DFT results

monoclinic FeCoNb2S2 [Pm] / GGA-PBE / volumetric mass density: 6.724 g/cm^3 / nearest-neighbor distance averaged over all atoms: 2.351 angstrom / cell length a: 4.944 angstrom / b lattice parameter: 3.295 angstrom / unit cell dimension c: 5.949 angstrom / conventional-cell β: 111.7 degrees
lithium niobite (NbLiO2), 1.5 GPa / PBE+SOC / harmonic average of the effective mass of holes over crystal directions: 0.682 m0
tetragonal ordered InP0.2As0.8 [I-4m2] / r²SCAN / cell length a: 4.294 angstrom / unit cell dimension c: 30.28 angstrom / volumetric mass density: 5.382 g/cm^3 / nearest-neighbor distance averaged over all atoms: 2.622 angstrom
monoclinic Cu3Pt [C2/m], under +6.75% shear between [100] and [010] / PET-MAD-S 1.6 (machine-learned potential) / E_strained − E_unstrained: 10.72 meV atom⁻¹ / shear stress σs: 4.090 GPa
cubic SiC7 [P-43m] / PBE+D3(BJ) / formation energy per atom: 0.41 eV atom⁻¹
tetragonal NbTiZrN3 [I4mm], ε_biax = +1% in the (001) plane / GGA-PBE / ε⊥ (normal to the (001) plane): -0.475 %
monoclinic AlGaInP3 [Cm], -4.5% strain along [010], no Poisson relaxation / GGA-PBE (remark: without LO-TO splitting) / highest Γ-point phonon frequency: 438 1/cm
tetragonal V2BiGdO8 [I-4m2] / PBEsol+U / net magnetic moment μ: 0.58 Bohr magnetons per atom
cubic BeLa [Pm-3m] / r²SCAN / cell volume per atom: 23.6 Å3/atom
zinc blende GaP / GFN1-xTB (tight binding) / Voigt–Reuss–Hill shear modulus: 38.93 GPa / Young's modulus (Voigt–Reuss–Hill average): 98.24 GPa / single-crystal elastic constant C11: 105.2 GPa / single-crystal elastic constant C12: 50.47 GPa / single-crystal elastic constant C44: 49.28 GPa / Poisson's ratio νH in the Hill approximation: 0.262 [measured: shear modulus = 55.3 GPa (isotropic average of measured elastic constants), Young's modulus = 140 GPa, C11 = 140 GPa, C12 = 62.03 GPa, C44 = 70.3 GPa (298 K), Poisson's ratio = 0.31 (single crystal)]
Rb2Pd3Se4 [Fddd] / rev-vdW-DF2 / cell volume per atom: 27.1 Å3/atom
PtPdSi2 [Pmn21], +2% uniaxial strain along [010] / GGA-PBE / DOS near EF (about ±0.2 eV): 0.246 states/eV per atom / E_strained − E_unstrained: 3.497 meV atom⁻¹ / applied uniaxial stress (σ > 0 for tension): 3.335 GPa
rhombohedral Al2ScGaO6 [R3], ε_biax = +1.6% in the (11-20) plane / GGA-PBE / theoretical bandgap: 4.21 eV
orthorhombic V2O5 [Pmmn] / PET-OMAD-S (machine-learned potential) (remark: doubtful: it relaxed to a cell whose proportions differ from the given one's by over 8%) / cell volume per atom: 12.8 Å3/atom [measured: volume = 12.80 Å³/atom (292 K, diffraction)]
cubic SnAgNi2 [Fm-3m] / GGA-PBEsol / lowest zone-centre optic mode frequency (negative when imaginary): 148.7 1/cm
tetragonal CaFCl [P4/nmm] / r2SCAN+D3(BJ) / cell volume per atom: 16.8 Å3/atom [measured: volume = 17.23 Å³/atom (diffraction)]
monoclinic ordered ZnIn0.5Ga0.5AlO4 [Pm] / LDA (remark: doubtful: it includes the strain energy of another functional's geometry) / formation energy per atom: -2.38 eV atom⁻¹
trigonal LuLaO2S [P3m1], ε_biax = +0.75% in the (0001) plane / SevenNet-l3i5 (machine-learned potential) / lowest zone-centre optic mode frequency (negative when imaginary): 42.47 1/cm
orthorhombic Pb4Pt [Ccce] / rev-vdW-DF2 / cell volume per atom: 29.5 Å3/atom [measured: Pb4Pt (P4/nbm): volume = 26.55 Å³/atom (diffraction)]
tetragonal ordered Hf0.5Zr0.5O2 [P-4m2] / r²SCAN (remark: doubtful: it includes the strain energy of another functional's geometry) / formation energy per atom: -3.83 eV atom⁻¹
monoclinic SnCO4 [C2/m] / SevenNet-0 (machine-learned potential) / cell volume per atom: 14.0 Å3/atom
wurtzite ZnS [P63mc] / PBEsol+D3(BJ) / bulk modulus: 91 GPa [measured: bulk modulus = 76 GPa (single crystal)]
trigonal Ga3P2As [P3m1] / GGA-PBE / bulk modulus: 71 GPa
tetragonal HfO2 [P42/nmc] / LDA (remark: doubtful) / optical anisotropy Δn (ne − no): -0.095
monoclinic ordered Ba0.5Sr0.5Cd2Si2 [Cm] / GGA-PBEsol (remark: doubtful) / DOS near EF (about ±0.2 eV): 0.327 states/eV per atom
tetragonal WHfC2 [P4/mmm] / GGA-PBE / bulk modulus: 297 GPa
cubic ordered BaZr0.5Ti0.5O3 [Fm-3m] / GGA-PBEsol / static εr: 106.9
monoclinic ordered LiTa0.5Nb0.5O3 [C2] / GGA-PBE / conduction-band effective mass: 1.45 m0
K2AgGaH6 [Fm-3m], at 9 GPa / GGA-PBEsol / cell length a: 7.421 angstrom / volumetric mass density: 4.255 g/cm^3 / nearest-neighbor distance averaged over all atoms: 1.982 angstrom / shortest H–neighbor distance in the first coordination shell: 1.810 angstrom / longest H–X distance (X = first-shell neighbor): 1.900 angstrom / volumetric strain: -12.20 %
monoclinic MnZnTe2 [C2/m] / GGA-PBE / volumetric mass density: 6.504 g/cm^3 / nearest-neighbor distance averaged over all atoms: 2.847 angstrom / cell length a: 7.051 angstrom / b lattice parameter: 4.051 angstrom / unit cell dimension c: 7.091 angstrom / conventional-cell β: 108.8 degrees
hexagonal Al4SbPS3 [P-6m2] / r²SCAN / theoretical bandgap: 0.00 eV
orthorhombic CoRhRuNb [Pmmm], ε_biax = +1.5% in the (001) plane / PET-OMat-S (machine-learned potential) / cell volume per atom: 14.2 Å3/atom